compound; symmetry; system; method; remark; result; experiment
BaMgGa₃; -; (100) slab, ~14 Å thick, outermost Ga replaced by In; PBEsol; -; "average nearest-neighbour interatomic distance 2.831 angstrom; out-of-plane distance between the outermost atoms 12.14 angstrom; first-neighbor distance from a substitutional site to the film's host atoms 2.752 angstrom"; -
Si2N2O; Cmc21; Rh substituting for Si, 1 in 12; MACE-MPA-0 (machine-learned potential); -; ΔE_sub 7.67 eV; -
LuMoO4; C2/c; La substituting for Lu, 1 in 4; HSE06; -; "net spin magnetic moment per cell 4 Bohr magnetons; maximum site-projected spin moment 0.568 Bohr magnetons"; -
CuBSTe; I2₁2₁2₁; -; HSE03+SOC; -; calculated E_g 1.48 eV; -
PbCd5S6; Pm; P substituting for S (site 1 of 6), 1 in 12; PBEsol; -; "calculated max. energy gap near E_F 0.883 eV; calculated E_gap (HOMO-LUMO) 0.000 eV"; -
Zr3Fe2Cu; P4/mmm; -; mBEEF; -; near-Fermi-level density of states (DOS, window half-width ≈ 0.2 eV) 0.536 states/eV per atom; -
Ba₄PBiO; I4mm; neutral phosphorus-site vacancy, supercell of 35 atoms; PBEsol; doubtful; "net spin magnetic moment per cell 0.235 Bohr magnetons; maximum site-projected spin moment 0.007 Bohr magnetons"; -
MnNiSn; F4̄3m; (110) facet, thickness t = 8.2 Å; r2SCAN; -; electron work function 4.33 eV; -
TiVN; P3m1; (11-20) surface, 4.3 Å film; EV93; -; near-Fermi-level density of states (DOS, window half-width ≈ 0.2 eV) 0.860 states/eV per atom; -
Ca₃Al₂Si₂; Immm; (100) facet, thickness t = 10.2 Å; PET-OMat-S (machine-learned potential); -; surface energy 1.05 J m-2; -
ordered In₀.₇₅Ga₀.₂₅N; P4̄m2; -; HSE12s; -; "calculated max. energy gap near E_F 1.035 eV; calculated E_gap (HOMO-LUMO) 1.035 eV"; -
Pt₅NiGe₄; Amm2; neutral platinum-site vacancy (site 1 of 3), 30-atom cell, μ_i = μ_i(pure element); PET-MAD-S 1.6 (machine-learned potential); -; energy of formation 0.93 eV; -
Ta₄W; I4/m; (100) facet, thickness t = 10.9 Å; r2SCAN+SOC; -; surface energy 3.14 J m-2; -
Rb₃As₂; C2/c; -; r2SCAN; -; "lattice parameter a 9.077 angstrom; b 9.283 angstrom; c-axis lattice parameter 9.118 angstrom"; -
Rb₂TcF₆; P3̄m1; neutral fluorine-site vacancy, supercell of 27 atoms; r2SCAN; -; "mean radial displacement of the defect's first coordination shell (positive outward) -0.039 angstrom; maximum host-atom displacement 0.322 angstrom"; -
Cd3S2Te; Fdd2; (010) surface, 6.4 Å film; HSE06; -; "average nearest-neighbour interatomic distance 2.540 angstrom; height difference between the highest and lowest nuclei in the film 5.088 angstrom; smallest interatomic separation 2.471 angstrom"; -
Au₃Ag₁₂Cu; P4/mmm; -; HSE06; doubtful; near-Fermi-level density of states (DOS, window half-width ≈ 0.4 eV) 0.245 states/eV per atom; -
K₂Mo₃As₃; P6̄m2; tungsten dopant on a molybdenum site (site 2 of 2), 1 in every 12 substituted; PBEsol; -; near-Fermi-level density of states (DOS, window half-width ≈ 0.4 eV) 0.529 states/eV per atom; -
TiMo₂TaSi₄; Pmm2; vanadium dopant on a molybdenum site (next to 2 Mo, 6 Si and 4 Ta), 1 in every 8 substituted; rev-vdW-DF2; -; near-Fermi-level density of states (DOS, window half-width ≈ 0.4 eV) 0.504 states/eV per atom; -
Ti₃VMn₄; P4/mmm; neutral antisite vanadium on the manganese sublattice (8-fold site), supercell of 32 atoms; r2SCAN; doubtful; "near-Fermi-level density of states (DOS, window half-width ≈ 0.4 eV) 0.745 states/eV per atom; DOS spin polarization near E_F -60.05 %; net spin magnetic moment per cell 10.89 Bohr magnetons; maximum site-projected spin moment 1.879 Bohr magnetons"; -
H2I3; Fdd2; S substituting for I (site 1 of 2), 1 in 18; HSE06+D3(BJ); doubtful: it includes the strain energy of another functional's geometry; ΔE_sub 1.49 eV; -
Ag₃AsS₄; I4̄2m; bismuth dopant on a sulfur site, 1 in every 32 substituted; HSE06; -; "lattice parameter a 5.782 angstrom; c-axis lattice parameter 11.15 angstrom; doped-site bond distance d_avg, averaged over the 4 nearest neighbours 2.839 angstrom; volume change per atom 0.796 %"; -
NiCo₂Ge₂; P6̄m2; -; HSE06; not the ground state; net magnetic moment μ 0.57 μB per atom; -
MgLa₃Zn₄; R3̄m; (101̄0) facet, thickness t = 7.3 Å; PET-OMat-S (machine-learned potential); -; surface energy 0.81 J m-2; -
Ca2RhZn3; R-3m; neutral Ca vacancy, 24-atom cell, from the pure elements; PBEsol; -; energy of formation 1.27 eV; -
1T-TaS₂; -; two-dimensional structure, 5-layer stack; rVV10; -; electron work function 5.15 eV; TaS2 (P-3m1): work function = 5.2 eV
Nb; P6₃/mmc; (101̄0) facet, thickness t = 9.4 Å; r2SCAN; -; calculated E_g 0.00 eV; bulk Nb (Im-3m): band gap = 0 eV (a metal, no gap)
Ti3W4; -; (0001) film, about 13 Å thick ({111} on the underlying cubic axes); MS-PBEl; -; electron work function 4.47 eV; -
MgCd₃Zn₂S₆; Cm; -; PBEsol; -; formation energy per atom -0.82 eV per atom; -
hexagonal-diamond Ge; -; beryllium substitutional, 2.78% Be doping; r2SCAN; -; "R at 589 nm 38.53 %; RI at 589 nm 4.135; extinction coefficient k at 589 nm 0.732; RI at 193 nm 0.983; extinction coefficient k at 193 nm 2.716"; -
TiPtS4; P-3m1; neutral Ti-on-Pt antisite, 36-atom cell, from the pure elements; PET-MAD-S 1.6+D3(BJ) (machine-learned potential); -; energy of formation -2.42 eV; -
W₄B₃; C2/m; -; MS0; doubtful: it includes the strain energy of another functional's geometry; formation energy per atom -0.11 eV per atom; -